First-principles data

Task: estimate the DFT (PBEsol) result for Hf3Y4 (space group I4/mmm).
Answer: volume 26.2 Å³ per atom

Task: estimate the DFT (PBEsol) result for MgCdTi2N4 (space group Pc).
Answer: volume 13.0 Å³ per atom

Q: What does rev-vdW-DF2 give for TlF (space group Pbcm)?
A: The volume is 21.7 Å³ per atom.
Measurements on it find a volume of 21.68 Å³/atom (diffraction).

Task: estimate the CHGNet 0.3.0 (machine-learned potential) result for Cs2RbFeF6 (space group Fm-3m).
Answer: volume 20.6 Å³ per atom

Q: What does DFT (r2SCAN) give for Ni9CaSr2 (space group R3m)?
A: The volume is 15.0 Å³ per atom.

Task: estimate the PET-MAD-S 1.6 (machine-learned potential) result for Ca3La2 (space group R-3m).
Answer: volume 40.2 Å³ per atom

Task: estimate the r²SCAN+D3(BJ) result for LuOBiS2 (space group P4/nmm).
Answer: volume 20.8 Å³ per atom

Q: What does PET-OMat-S (machine-learned potential) give for Ta2MoWN2 (space group P4mm)?
A: The volume is 12.6 Å³ per atom.